Mg7Dy10Eu3Fe4 (R3m, no. 160) / PBE+U / volume: 26.6 A^3/atom
Ga2AlInAs3Sb (Pmm2, no. 25), -4.5% biaxial strain in the (010) plane, other dimensions held / DFT (PBE) / N(E) within ~0.2 eV of EF: 0.034 states/eV per atom
CoPt4Ni3 (P4mm, no. 99) / DFT (PBE) / volume: 13.5 A^3/atom
HfZrRe2Si2 (Amm2, no. 38), -2.25% uniaxial strain along [100], other dimensions held / DFT (PBE) / N(E) within ~0.4 eV of EF: 0.248 states/eV per atom / strain energy: 8.636 meV/atom / uniaxial tensile stress (negative in compression): -7.780 GPa
Ni3AlBi (P-6m2, no. 187) / DFT (LDA) / computed electronic band gap: 0.00 eV
In3GaN3As (P3m1, no. 156), +1.5% shear strain between [0001] and [11-20] / PET-OMAD-S (machine-learned potential) (remark: without LO-TO splitting) / top zone-centre optical mode: 552 cm^-1
Y3TiO6 (P-62m, no. 189), +1.5% biaxial strain in the (0001) plane / DFT (LDA) / N(E) within ~0.2 eV of EF: 0.456 states/eV per atom / spin polarization P close to the Fermi level: 63.73 % / maximum site-projected spin moment: 0.633 μB
Pd4Au3Ag2In3 (P-3m1, no. 164), at 12 GPa / WC / N(E) within ~0.4 eV of EF: 0.320 states/eV per atom
lanthanum dialuminide (Cmmm, no. 65) / DFT (PBEsol) / density: 4.713 g/cm3 / average nearest-neighbor distance: 2.941 angstrom / lattice parameter along the a axis: 4.465 angstrom / unit-cell parameter b: 14.24 angstrom / c-axis length: 4.275 angstrom / average Al-site bond length (12 nearest neighbors): 3.150 angstrom; vs lab value: LaAl2 (Fd-3m): density 4.74 g/cm³ (X-ray density)
GaAlP2 (P3m1, no. 156), at 2 GPa / GFN1-xTB (tight binding) (remark: without LO-TO splitting) / top zone-centre optical mode: 391 cm^-1
TaTiCN (P3m1, no. 156) / PET-OMAD-S (machine-learned potential) / volume: 10.5 A^3/atom
KYTi2O6 (P4/mmm, no. 123) / HSEsol / computed lowest direct band-gap energy E_dir: 3.490 eV
SrCaCo2O4 (I4/mmm, no. 139) / PBE+U / N(E) within ~0.2 eV of EF: 0.292 states/eV per atom / spin polarization P close to the Fermi level: -66.40 % / maximum site-projected spin moment: 2.490 μB
FeCoB2 (Pmn2_1, no. 31) / DFT (PBEsol) / ΔEf: -0.45 eV atom⁻¹
GaAlO3 (R32, no. 155), R32 order with 12% unlike pairs / PBE+D3(BJ) (remark: doubtful: it includes the strain energy of another functional's geometry) / ΔEf: -2.44 eV atom⁻¹
α-aluminum fluoride / GLLB-SC / computed electronic band gap: 13.52 eV; vs lab value: band gap 11.0 eV (approximate value)
SnPtS2Se2, freestanding sheet, +2% uniaxial strain in its plane, at right angles to a shortest lattice vector, other dimensions held / rev-vdW-DF2 (remark: doubtful) / electron affinity: 4.64 eV
BiSbSeTe2 (C2/m, no. 12) / hybrid DFT (HSE06) (remark: doubtful: the step to a band edge, which was taken from another method's bands, may not hold here) / computed electronic band gap: 0.15 eV
AuGaTe2 (P3m1, no. 156), -2% biaxial strain in the (0001) plane / DFT (LDA) / computed electronic band gap: 0.00 eV
wurtzite beryllium oxide (P6_3mc, no. 186) / Tersoff (force field) (remark: without LO-TO splitting) / top zone-centre optical mode: 1189 cm^-1; vs lab value: highest zone-centre phonon 1097 cm⁻¹ (bromellite, Raman)
trinickel boride (Pnma, no. 62) / SCAN / N(E) within ~0.4 eV of EF: 0.845 states/eV per atom
half-Heusler HfPtGe (F-43m, no. 216) / DFT (PBE) / elastic tensor component C44: 77.21 GPa / νH: 0.322 / longitudinal acoustic velocity (polycrystalline average): 4.297 km/s / polycrystalline shear wave velocity: 2.201 km/s / Debye characteristic temperature from elastic data: 272.2 K
Al2NAs (R3m) / DFT (PBE) / volume: 16.3 A^3/atom
AlN (Fm-3m) / WC / volume: 8.4 A^3/atom; vs lab value: AlN (P63mc): volume 10.43 Å³/atom (diffraction)